Simulation summary

[rSCAN] Au1 Hf1 Nb1 Ta1 (space group F-43m, cubic): E_form = -0.08 eV/atom
[PBE0] ordered Mg₀.₂₅Zn₀.₇₅O (space group P3m1, trigonal), uniaxial [0001] strain of +0.75%: computed energy band gap = 3.60 eV; vs experiment: Mg0.25Zn0.75O (alloy, P63mc): band gap = 3.83 eV (film, optical absorption)
[r2SCAN meta-GGA] Cd1 Mg2 Se4 Zn1 (space group P-4m2, tetragonal), +2% (110) biaxial strain: E_strained − E_unstrained = 3.239 meV/atom, half-trace of the in-plane stress tensor (compression negative) = 0.980 GPa
[HSE06 hybrid DFT] Au2 Cu1 Ni1 Sn2 (space group Immm, orthorhombic), under an applied pressure of 4 GPa: lowest Γ-point phonon frequency excluding acoustic modes (imaginary reported as negative) = 49.33 cm-1
[DFT (PBEsol)] SrAgAsO4 (space group Cmcm): orientationally averaged effective hole mass (harmonic average) = 1.441 m_e, arithmetic mean of the Voigt and Reuss shear moduli = 24.57 GPa, Hill Young's modulus EH = 67.32 GPa, Poisson's ratio (Voigt–Reuss–Hill average) = 0.370, aggregate compressional wave velocity VP = 4.738 km s⁻¹, transverse sound velocity vt of the polycrystalline aggregate = 2.153 km s⁻¹
[SevenNet-l3i5 (machine-learned potential)] La2Pt4ZnAg3 (space group C222), +1% biaxial strain in the (100) plane: volume per atom = 21.0 Å³/atom
[HSE03] Cu1 Li1 S1 (space group P6₃/mmc, hexagonal): computed energy band gap = 1.83 eV; vs experiment: Cu1 Li1 S1 (phase not stated): optical gap = 2.0 eV (indirect transition assumed, sputtered film, optical transmission and reflection)
[DFT (PBEsol)] C1 Si13 (space group R3m, rhombohedral): volume per atom = 18.7 Å³/atom
[HSE06 hybrid DFT] BaTiPb2O6 (space group P4mm): length of lattice vector a = 3.968 Å, c-axis length = 9.347 Å, density = 7.850 g cm⁻³, average nearest-neighbor distance ⟨dNN⟩ = 2.102 Å
[HSE06 hybrid DFT] Cu2 La1 Mg1 P2 (space group P-3m1, trigonal) (remark: without LO-TO splitting): maximum zone-center phonon frequency (no LO-TO splitting) = 302 cm-1
[PET-OMat-S (machine-learned potential)] LaAu4Sb (space group F-43m): volume per atom = 22.1 Å³/atom
[r2SCAN meta-GGA] Al1 As1 In3 Sb3 (space group Pmm2, orthorhombic) (remark: doubtful: the gap is so narrow that the bands may be inverted): average electron effective mass = 0.03 m_e
[r2SCAN meta-GGA] FeCo4Pd (space group P2/m): volume per atom = 11.8 Å³/atom
[DSH+SOC] Ac1 H1 Na1 Sb1 (space group P-6m2, hexagonal), uniaxial [0001] strain of +2%, laterally clamped: computed energy band gap = 1.45 eV
[HSE06 hybrid DFT] Br1 Cs2 F5 K1 Mo1 (space group I4mm, tetragonal): computed energy band gap = 3.77 eV
[PET-OMat-S (machine-learned potential)] Ag1 Li1 Na1 Sb1 (space group P6₃mc, hexagonal), +1% (0001) biaxial strain: E_strained − E_unstrained = 1.061 meV/atom, half-trace of the in-plane stress tensor (compression negative) = 0.737 GPa
[vdW-DF3-opt2] Zr3Ti3Ge2P (space group P-62m): electronic DOS in a window of about ±0.2 eV centered on the Fermi energy = 0.366 states/eV per atom
[HSE06 hybrid DFT] Ca2HgZnTe4 (space group R3m): computed energy band gap = 1.30 eV
[LDA (VWN)] PdCoO₂ delafossite: computed energy band gap = 0.00 eV; vs experiment: band gap = 0 eV (a metal, no gap)
[r2SCAN+D3(BJ)-ATM] Ga1 V5 (space group Cmmm, orthorhombic): E_form = -0.15 eV/atom
[HSE06 hybrid DFT] Ba2 Bi1 K2 Sb1 (space group P-4m2, tetragonal), -1.5% (100) biaxial strain: computed Eg (direct) = 1.484 eV
[DFT-LDA] Hf2 N1 (space group P-3m1, trigonal): electronic DOS in a window of about ±0.2 eV centered on the Fermi energy = 0.834 states/eV per atom, mean Fermi speed = 3.009 10⁵ m/s
[HSE06 hybrid DFT] Ba1 Fe1 O5 Sr2 (space group Immm, orthorhombic): electronic DOS in a window of about ±0.4 eV centered on the Fermi energy = 0.162 states/eV per atom, spin polarisation in the vicinity of the Fermi level = 100 %, maximum local spin moment = 3.678 μ_B
[PBEsol+SOC] Cr1 Ga1 O8 V2 (space group C2/m, monoclinic): maximum local spin moment = 2.709 μ_B, highest atom-resolved orbital moment mL in absolute value = 0.036 μ_B